DFT results

Q: What does PET-OMAD-S (machine-learned potential) give for Zn2STe (space group P-4m2, #115) (-3% equibiaxial strain in (001), other strain components zero)?
A: The energy relative to the unstrained structure is 19.17 meV per atom and the average of the two in-plane principal stresses (tension taken as positive) is -4.637 GPa.

Task: estimate the DFT (r2SCAN) result for cubic perovskite rubidium lead trichloride (space group Pm-3m, #221) (at 2 GPa).
Answer: a 5.519 Å, ρ_calc 3.942 g/cm3, mean NN distance 2.988 Å, minimum first-shell distance around Cl 2.759 Å, longest Cl–neighbour distance in the first coordination sphere 2.759 Å and relative change in volume ΔV/V0 -6.689 %

Q: What does vdW-DF-cx give for Sb (elemental antimony) (space group Pm-3m, #221)?
A: The Fermi velocity averaged over the Fermi surface is 15.88 10⁵ m/s.

When unstrained CsGeCl3 (R3m) is measured, the highest zone-centre phonon is 237 cm⁻¹ (powder, unpolarised Raman).
Q: What does rev-vdW-DF2 give for CsGeCl3 (space group Pm-3m) (on the lattice of CsGeBr3) (remark: without LO-TO splitting)?
A: The maximum zone-center phonon frequency (no LO-TO splitting) is 99 cm-1.

Q: What does r2SCAN+D3(BJ) give for Mo2Se3Te (space group Imm2, #44) (+3% equibiaxial strain in (010), other strain components zero)?
A: The hole eff. mass (directional harmonic avg.) is 0.906 m₀, the energy relative to the unstrained structure is 23.22 meV per atom and the average of the two in-plane principal stresses (tension taken as positive) is 5.555 GPa.

Task: estimate the DFT (LDA) result for CuAl (space group Fd-3m).
Answer: D(E) averaged from about 0.2 eV below to about 0.2 eV above EF 0.396 states/eV per atom and Fermi velocity averaged over the Fermi surface 8.304 10⁵ m/s

Task: estimate the DFT-PBE result for CuGaS2 (copper thiogallate) (space group P3m1, #156) (+2% equibiaxial strain in (10-10), other strain components zero).
Answer: mean NN distance 2.308 Å, minimum first-shell distance around S 2.253 Å and longest S–neighbour distance in the first coordination sphere 2.455 Å

Q: What does PET-MAD-S 1.6 (machine-learned potential) give for a 2D slab of HfZrO4 (hafnium zirconate) (uniaxial strain εyy = -1%, y in-plane and ⊥ shortest lattice vector)?
A: The lowest q = 0 optical phonon frequency ν_opt (minus sign if imaginary) is 54.42 cm-1.

Task: estimate the DFT (LDA) result for SnMoS2Se2 (space group P3m1, #156) ((0001) biaxial strain, ε = -0.8%).
Answer: average volume per atom 20 Å³ per atom

Task: estimate the MACE-MPA-0 (machine-learned potential) result for RuCoIr (space group P3m1, #156) (remark: not the ground state).
Answer: C44 141.5 GPa, Poisson's ratio (Hill) 0.255, longitudinal wave speed cL in a polycrystal 5.896 km s⁻¹, speed of sound (shear waves, polycrystal) 3.379 km s⁻¹ and elastic-constant Debye temperature TD 472.1 K

Q: What does PET-OMat-S (machine-learned potential) give for PdPtSi (space group P-62m, #189) (remark: without LO-TO splitting)?
A: The maximum zone-center phonon frequency (no LO-TO splitting) is 386 cm-1.

In the lab, unstrained Ba3N (P63/mcm) shows a band gap of 0 eV (metallic, no gap).
Q: What does PBE+D3 give for Ba3N (space group P63/mcm, #193) (+0.5% uniaxial strain parallel to [0001])?
A: The calculated bandgap is 0.0 eV.

Task: estimate the DFT-PBEsol result for TiNbWN3 (space group Pm, #6).
Answer: average volume per atom 10 Å³ per atom

Task: estimate the PET-MAD-S 1.6 (machine-learned potential) result for InAl3P2As2 (space group R3m) (at 1 GPa).
Answer: average volume per atom 23 Å³ per atom

Task: estimate the DFT-PBE result for HfTiO4 (hafnium titanate) (space group P-4m2, #115) (same cell size and shape as HfSnO4) (remark: without LO-TO splitting).
Answer: maximum zone-center phonon frequency (no LO-TO splitting) 613 cm-1

Task: estimate the GW (G0W0@PBEsol) result for ScGaS3 (space group P3m1, #156) (at 1 GPa).
Answer: calculated bandgap 2.5 eV